Calculated properties

LaIr$_5$Al$_2$ (space group I4/mmm)
functional: PET-OMat-S (machine-learned potential)
VRH shear modulus G: 94.71 GPa
Hill-averaged Young's modulus: 243.6 GPa
c$_{11}$: 305.4 GPa
c$_{12}$: 125.6 GPa
c$_{13}$: 139.1 GPa
c$_{33}$: 290.2 GPa

Sc2As2STe5 (space group R3m)
functional: r2SCAN+rVV10
density: 5.530 g/cm3
mean nearest-neighbour distance: 2.788 angstrom
unit-cell edge length a: 4.016 angstrom
unit cell dimension c: 58.67 angstrom
average distance from the Sc site to its first coordination shell: 2.788 angstrom

SnSi$_3$ (space group R-3m)
functional: PBEsol
remark: without LO-TO splitting
ω$_{max}$(Γ): 476 cm⁻¹

MgSO$_4$ (space group I4$_1$/amd)
functional: r2SCAN
remark: without LO-TO splitting
ω$_{max}$(Γ): 1147 cm⁻¹
observed: MgSO4 (Pnma): highest zone-centre phonon 1256 cm⁻¹ (powder, Raman spectroscopy)

B$_3$PAsSb (space group P3m1), pressurized to 4 GPa
functional: r2SCAN
atomic volume: 14.1 Å³ per atom

LuHAt$_2$ (space group P6$_3$/mmc)
functional: LDA (VWN)
calculated band gap E$_g$: 2.27 eV

RbAgAsCl6 (space group C2)
functional: r2SCAN
remark: doubtful: two programs disagree under PBEsol
unit cell dimension c: 6.986 angstrom
mean distance between the rubidium site and the 6 closest atoms: 3.306 angstrom

Ca$_2$Pt$_2$Ga (space group C2/m)
functional: BEEF-vdW
density of states N(E) averaged over approximately E$_F$ ± 0.4 eV: 0.445 states/eV per atom

Ba$_2$SrCaBi$_2$Br$_2$ (space group R3m)
functional: PET-MAD-S 1.6 (machine-learned potential)
bulk modulus: 26 GPa

KCd$_2$InTe$_3$Se (space group Cm)
functional: PBEsol
hole eff. mass (directional harmonic avg.): 0.246 m_e
VRH shear modulus G: 9.26 GPa
Hill-averaged Young's modulus: 24.01 GPa
highest phonon frequency at q = 0 for the cell used in the calculation: 191.5 cm⁻¹
isotropic Poisson ratio (VRH): 0.296
longitudinal wave velocity of the polycrystalline aggregate: 2.491 km s⁻¹

CoNiAgIr (space group Pmm2), -0.5% uniaxial strain along [010]
functional: PBEsol
magnetic moment: 0.64 Bohr magnetons per atom

La$_4$Ti$_3$O$_{12}$ (space group R-3), ε$_{biax}$ = +2.4% in the (11-20) plane, all other strains zero
functional: PBEsol
static relative permittivity: 128.2

hexagonal diamond Si, [1-100]–[0001] shear strain: +4.5%
functional: modified Tersoff (force field)
E(ε) − E(0): 7.332 meV/atom
shear component of the stress tensor: 2.551 GPa

KLuO2 (space group R3m)
functional: PBEsol
remark: doubtful
hole eff. mass (directional harmonic avg.): 1.109 m_e

TiW2Al2 (space group P4/mbm)
functional: WC
density of states N(E) averaged over approximately E$_F$ ± 0.2 eV: 0.373 states/eV per atom

MnNi$_4$ (space group Immm)
functional: MACE-MPA-0 (machine-learned potential)
VRH shear modulus G: 82.21 GPa
Hill-averaged Young's modulus: 211.6 GPa
isotropic Poisson ratio (VRH): 0.287
longitudinal wave velocity of the polycrystalline aggregate: 5.683 km s⁻¹
aggregate shear-wave velocity V$_S$: 3.105 km s⁻¹
Θ$_D$ (elastic): 459.6 K
observed: MnNi4 (alloy, Fm-3m): Young's modulus 191 GPa (nanoindentation)

Y2CrN (space group C2/m)
functional: AM05
density of states N(E) averaged over approximately E$_F$ ± 0.4 eV: 0.868 states/eV per atom
spin polarization near the Fermi level: -8.64 %
largest single-site spin moment (m$_{max}$): 4.041 μ_B

TaRhPt (space group P6$_3$/mmc)
functional: HSE12s
remark: without LO-TO splitting
ω$_{max}$(Γ): 195 cm⁻¹

B3P2Sb (space group P3m1), -1.5% biaxial strain in the (0001) plane
functional: AM05
atomic volume: 13.2 Å³ per atom

K$_2$Al$_2$SeS$_3$ (space group P1)
functional: LDA
remark: doubtful: it includes the strain energy of another functional's geometry
energy of mixing ΔE$_{mix}$ (reference states: KAlS$_2$ and KAlSe$_2$, both in space group C2): -2.100 meV/atom

Sn$_3$Pb$_3$Si$_2$ (space group P3m1), ε$_{biax}$ = +1% in the (0001) plane, all other strains zero
functional: PET-OMat-S (machine-learned potential)
remark: without LO-TO splitting
ω$_{max}$(Γ): 383 cm⁻¹

CsKPbF$_6$ (space group P3m1)
functional: HSE06
density: 4.745 g/cm3
mean nearest-neighbour distance: 2.262 angstrom
unit-cell edge length a: 6.336 angstrom
unit cell dimension c: 4.964 angstrom
mean Cs–neighbor distance (12 nearest neighbors): 3.167 angstrom
mean K–neighbor distance (12 nearest neighbors): 3.190 angstrom

NbAu$_4$ (space group I4/m), -2.4% uniaxial deformation along [001], cell otherwise fixed
functional: PBEsol
wavenumber of the lowest-lying optical phonon at the Brillouin zone centre (negative if imaginary): 87.27 cm⁻¹

Li$_2$HfWO$_6$ (space group R-3)
functional: r2SCAN
static relative permittivity: 65.0